ordered Ga0.5Al0.5N in #123, uniaxial [001] strain of -2%
functional: optB88-vdW
volume: 9 Å³ per atom

rocksalt tantalum carbide in #225, pressurized to 10 GPa
functional: PBE
volume: 11 Å³ per atom
lab value: TaC (Fm-3m) at ambient pressure: volume = 11.04 Å³/atom (diffraction)

zincblende zinc sulfide
functional: PET-OMAD-S (machine-learned potential)
volume: 19 Å³ per atom
lab value: volume = 19.09 Å³/atom (diffraction)

aluminum arsenide, uniaxial [001] strain of -0.8%
functional: GFN1-xTB (tight binding)
volume: 22 Å³ per atom
lab value: unstrained AlAs (F-43m): volume = 22.67 Å³/atom (diffraction)

RbW in #221
functional: PET-OMAD-S (machine-learned potential)
volume: 25 Å³ per atom

LuNi2Si2 in #139
functional: PET-OMat-S (machine-learned potential)
volume: 14 Å³ per atom

Hf2TiN3 in #164
functional: PBEsol
volume: 11 Å³ per atom

WTiC in #160
functional: PBE
volume: 13 Å³ per atom

chalcopyrite silver aluminum sulfide
functional: LDA
volume: 20 Å³ per atom
lab value: volume = 20.80 Å³/atom (diffraction)

hcp magnesium in #194
functional: MEAM (force field)
volume: 23 Å³ per atom
lab value: volume = 23.79 Å³/atom (diffraction)

AlB2-type niobium diboride in #191, uniaxial [0001] strain of +1%
functional: rev-vdW-DF2
volume: 9 Å³ per atom

δ-titanium hydride
functional: PBE
volume: 7 Å³ per atom
lab value: volume = 7.25 Å³/atom (diffraction)

L10 PtZn, pressurized to 2.5 GPa
functional: optB88-vdW
volume: 15 Å³ per atom
lab value: PtZn (P4/mmm) at ambient pressure: volume = 14.40 Å³/atom (diffraction)

AlB2-type yttrium diboride
functional: r2SCAN
volume: 12 Å³ per atom
lab value: volume = 12.12 Å³/atom (diffraction)

otavite (cadmium carbonate)
functional: LDA
volume: 11 Å³ per atom
lab value: volume = 11.39 Å³/atom (diffraction)

silver
functional: r2SCAN
volume: 17 Å³ per atom
lab value: volume = 16.87 Å³/atom (diffraction)